r²SCAN run on IrNi in P4/mmm finished: DOS near EF (about ±0.2 eV) = 1.022 states/eV per atom, mean Fermi velocity ⟨vF⟩ = 4.336 10⁵ m/s
B1WC run on 4H-SiC finished: volume per atom = 10.2 A^3/atom; vs experimental value: SiC (R3m): volume 10.33 Å³/atom (diffraction)